Q: What does MS-B86bl give for the point defect Mg$_{\mathrm{Mo}}$ in WC-type MoN [P$\bar{6}$m2] (1 out of 27) (remark: doubtful: it includes the strain energy of another functional's geometry)?
A: The substitution energy E$_{sub}$ is -1.80 eV.

Measurements on SiS2 (I-42d) find a volume of 21.34 Å³/atom (diffraction).
Q: What does r2SCAN+D3(BJ) give for CdI2-type SiS$_2$?
A: The atomic volume is 18.1 Å³ per atom.

Q: What does HSE06 give for the (110) surface of TaRuCoZn [F-43m] (4.2 Å film)?
A: The computed E$_{gap}$ is 0.00 eV.

Q: What does r2SCAN give for a (11$\bar{2}$0)-oriented trigonal MgInVCl$_6$ surface [P312] (6.3 Å thick film) (remark: doubtful: the result may have an error that comes from the set-up or the analysis)?
A: The largest local magnetic moment (spin contribution) is 1.767 Bohr magnetons.

Q: What does HISS give for the point defect v$_{\mathrm{O}}^{0}$ (site 1 of 3) in orthorhombic MgSO$_4$ [Pmn2$_1$] (24-atom simulation cell)?
A: The computed maximum bandgap in the neighbourhood of the Fermi energy is 8.083 eV and the computed E$_{gap}$ (HOMO-LUMO) is 8.083 eV.

Task: estimate the HSE06 result for cubic Hf$_2$Zr$_6$ON [Fm$\bar{3}$m].
Answer: computed E$_{gap}$ 0.00 eV

Task: estimate the HSE06 result for a (100)-oriented tetragonal FrK$_2$NbO$_4$ surface [I$\bar{4}$2m] (13.0 Å thick film).
Answer: ionization potential 6.28 eV

Q: What does HSE06 give for the point defect v$_{\mathrm{H}}^{0}$ (2-fold site) in monoclinic KH$_3$Cu$_2$P$_2$O$_8$F$_2$ [C2/m] (36-atom simulation cell) (remark: doubtful)?
A: The computed maximum bandgap in the neighbourhood of the Fermi energy is 3.206 eV.